First-principles data

According to r²SCAN+rVV10, Zn$_2$SnS$_4$ (space group I$\bar{4}$2m, tetragonal) has a cell volume per atom of 22.0 Å³ per atom.

At the DFT-r2SCAN level, IrOsO$_4$ (space group Pmmm, orthorhombic) shows a cell volume per atom of 10.6 Å³ per atom.

According to DFT-r2SCAN, Pb$_3$Sb$_4$O$_{13}$ (space group R3m, rhombohedral) has a cell volume per atom of 14.4 Å³ per atom.

According to DFT-r2SCAN, NbB (space group Pnma) has a cell volume per atom of 11.4 Å³ per atom. Experimentally, NbB (Cmcm) has a volume of 11.39 Å³/atom (diffraction).

According to r²SCAN+rVV10, SrCaOI$_2$ (space group C2/m, monoclinic) has a cell volume per atom of 29.6 Å³ per atom.

At the DFT-r2SCAN level, Pa$_2$Mo$_2$O$_{11}$ (space group P$\bar{1}$, triclinic) shows a cell volume per atom of 14.8 Å³ per atom.

According to DFT-PBE, Cs$_2$CaSn$_4$ (space group Cmcm, orthorhombic) has a cell volume per atom of 48.5 Å³ per atom.

According to DFT-HSE06, LiYTeS (space group R3m, rhombohedral) has a cell volume per atom of 24.2 Å³ per atom.